Calculated properties

DFT (r2SCAN) gives CuPdV2 [P4/mmm] an a-axis length of 3.631 Å, a unit cell dimension c of 3.971 Å, a density ρ of 8.622 g cm⁻³ and a nearest-neighbor distance averaged over all atoms of 2.567 Å.
DFT (r2SCAN) predicts that Sc2CoRh3Sn2 [Fmmm] has an a-axis length of 6.994 Å, a b-axis length of 8.512 Å, a unit cell dimension c of 8.654 Å, a density ρ of 8.960 g cm⁻³, a nearest-neighbor distance averaged over all atoms of 2.754 Å and a minimum distance from Rh to its nearest neighbors of 2.754 Å.
PBE+U gives V6CdPb2O18 [R3m] an a-axis length of 10.03 Å and a unit cell dimension c of 11.77 Å.
HSE06+D3 predicts that C6H7FO3 [P1] (remark: doubtful: two programs disagree under rVV10) has an a-axis length of 5.144 Å and a b-axis length of 5.248 Å. As measured, it has a = 5.172, b = 5.281, c = 6.082 Å (150 K, X-ray diffraction, on the paper's own axes).
DFT-PBEsol gives ZnIrBa2O6 [Fm-3m] an a-axis length of 8.055 Å, a density ρ of 7.986 g cm⁻³ and a nearest-neighbor distance averaged over all atoms of 2.139 Å.
DFT (r2SCAN) predicts that CuZnAs [P63mc] has an a-axis length of 4.151 Å, a unit cell dimension c of 7.143 Å, a density ρ of 6.353 g cm⁻³, a nearest-neighbor distance averaged over all atoms of 2.419 Å, a minimum distance from As to its nearest neighbors of 2.414 Å and a maximum distance from As to its first-shell neighbors of 2.654 Å.
DFT (r2SCAN) predicts that Sn2Si5C [I-4] (+3.6% equibiaxial strain in (001)) has an a-axis length of 5.680 Å, a unit cell dimension c of 10.21 Å, a density ρ of 3.930 g cm⁻³, a nearest-neighbor distance averaged over all atoms of 2.185 Å, a minimum distance from Si to its nearest neighbors of 1.961 Å and a maximum distance from Si to its first-shell neighbors of 2.382 Å.
DFT-PBEsol gives ZnSnEu3Te5 [R3m] (under 1 GPa) an a-axis length of 4.363 Å, a unit cell dimension c of 54.18 Å, a density ρ of 7.127 g cm⁻³, a nearest-neighbor distance averaged over all atoms of 3.073 Å, a minimum distance from Eu to its nearest neighbors of 3.142 Å and a maximum distance from Eu to its first-shell neighbors of 3.181 Å.
r²SCAN+D3(BJ) predicts that C6H2B2Cl2Se4 [P-1] has an a-axis length of 4.120 Å, a b-axis length of 7.370 Å, a unit cell dimension c of 10.28 Å, a density ρ of 2.619 g cm⁻³ and a nearest-neighbor distance averaged over all atoms of 1.528 Å.
DFT-PBEsol gives Sn2NiCu4Au [Amm2] an a-axis length of 4.304 Å, a b-axis length of 5.607 Å, a unit cell dimension c of 9.589 Å, a density ρ of 10.72 g cm⁻³ and a nearest-neighbor distance averaged over all atoms of 2.618 Å.
DFT (r2SCAN) gives A15 AlV3 an a-axis length of 4.786 Å and a density ρ of 5.447 g cm⁻³. Measurements on it find a = 4.829 Å (A15).
hybrid DFT (HSE06) gives Al4Ga2P5As [P3m1] (-1.5% equibiaxial strain in (0001)) an a-axis length of 3.831 Å, a unit cell dimension c of 19.19 Å, a density ρ of 3.249 g cm⁻³, a nearest-neighbor distance averaged over all atoms of 2.357 Å, a minimum distance from Al to its nearest neighbors of 2.352 Å and a maximum distance from Al to its first-shell neighbors of 2.390 Å.
DFT (r2SCAN) predicts that TaRuPb2O6 [P4/mmm] has an a-axis length of 4.022 Å, a unit cell dimension c of 8.021 Å, a density ρ of 10.14 g cm⁻³, a nearest-neighbor distance averaged over all atoms of 2.128 Å, a minimum distance from Pb to its nearest neighbors of 2.669 Å and a maximum distance from Pb to its first-shell neighbors of 3.022 Å.
hybrid DFT (HSE06) gives anhydrous phase B (Mg14Si5O24) an a-axis length of 10.06 Å, a b-axis length of 14.18 Å, a unit cell dimension c of 5.870 Å, a density ρ of 3.430 g cm⁻³, a nearest-neighbor distance averaged over all atoms of 1.816 Å and a minimum distance from Mg to its nearest neighbors of 1.982 Å. As measured, it has a = 10.048, b = 14.178, c = 5.868 Å (diffraction, on the paper's own axes) and a density of 3.435 g/cm³ (anhydrous B, from X-ray cell).
DFT (r2SCAN) predicts that Ga2Au2Sr [P4/nmm] (under 3 GPa) has an a-axis length of 4.452 Å, a unit cell dimension c of 10.41 Å, a density ρ of 9.997 g cm⁻³, a nearest-neighbor distance averaged over all atoms of 2.730 Å, a minimum distance from Au to its nearest neighbors of 2.535 Å and a maximum distance from Au to its first-shell neighbors of 2.600 Å.
DFT-PBEsol gives PuIr2Si2 [P4/nmm] (+2.25% uniaxial strain along [110]) (remark: not the ground state) an a-axis length of 4.120 Å, a unit cell dimension c of 9.767 Å, a density ρ of 13.72 g cm⁻³, a nearest-neighbor distance averaged over all atoms of 2.529 Å, a minimum distance from Si to its nearest neighbors of 2.365 Å and a maximum distance from Si to its first-shell neighbors of 2.421 Å.
hybrid DFT (HSE06) predicts that Hg2Cd3S5 [Imm2] (+1.5% equibiaxial strain in (001)) has an a-axis length of 4.240 Å, a b-axis length of 21.18 Å, a unit cell dimension c of 5.779 Å, a density ρ of 5.750 g cm⁻³, a nearest-neighbor distance averaged over all atoms of 2.562 Å and a minimum distance from S to its nearest neighbors of 2.558 Å.
hybrid DFT (HSE06) predicts that TaMnCoAl [F-43m] has an a-axis length of 5.882 Å, a density ρ of 10.50 g cm⁻³, a nearest-neighbor distance averaged over all atoms of 2.547 Å, a minimum distance from Al to its nearest neighbors of 2.547 Å and a maximum distance from Al to its first-shell neighbors of 2.547 Å.
hybrid DFT (HSE06) predicts that calcium monotelluride (CaTe) [Pm-3m] (under 1 GPa) has an a-axis length of 3.887 Å, a density ρ of 4.739 g cm⁻³, a nearest-neighbor distance averaged over all atoms of 3.367 Å, a minimum distance from Te to its nearest neighbors of 3.367 Å, a maximum distance from Te to its first-shell neighbors of 3.367 Å and a relative volume change of -2.220 %. In the lab, CaTe (B1, Fm-3m) at ambient pressure shows a density of 4.33 g/cm³.
DFT (r2SCAN) predicts that famatinite-type GaIn3As4 [I-42m] (+3% uniaxial strain parallel to [001]) has an a-axis length of 5.941 Å, a unit cell dimension c of 12.34 Å, a density ρ of 5.444 g cm⁻³, a nearest-neighbor distance averaged over all atoms of 2.545 Å, a minimum distance from Ga to its nearest neighbors of 2.482 Å and a maximum distance from Ga to its first-shell neighbors of 2.482 Å.
hybrid DFT (HSE06) predicts that Fr2AsOF5 [I4mm] (-0.8% uniaxial strain parallel to [110]) has an a-axis length of 6.438 Å, a unit cell dimension c of 9.822 Å, a density ρ of 5.155 g cm⁻³, a nearest-neighbor distance averaged over all atoms of 2.099 Å, a minimum distance from O to its nearest neighbors of 1.655 Å and a maximum distance from O to its first-shell neighbors of 1.655 Å.
DFT (r2SCAN) predicts that Bi4Rh3CoP4 [P1] has an a-axis length of 6.263 Å, a b-axis length of 6.333 Å, a unit cell dimension c of 6.359 Å, a density ρ of 9.554 g cm⁻³, a nearest-neighbor distance averaged over all atoms of 2.414 Å and a minimum distance from P to its nearest neighbors of 2.236 Å.
hybrid DFT (HSE06) predicts that SnCdCu2S2Se2 [Fmm2] has an a-axis length of 8.090 Å, a b-axis length of 8.138 Å, a unit cell dimension c of 11.23 Å, a density ρ of 5.211 g cm⁻³ and a nearest-neighbor distance averaged over all atoms of 2.409 Å.
hybrid DFT (HSE06) gives In2Ga2P3As [Cmm2] (P1 site ordering) an a-axis length of 8.114 Å, a b-axis length of 8.114 Å, a unit cell dimension c of 5.712 Å, a density ρ of 4.742 g cm⁻³ and a nearest-neighbor distance averaged over all atoms of 2.442 Å.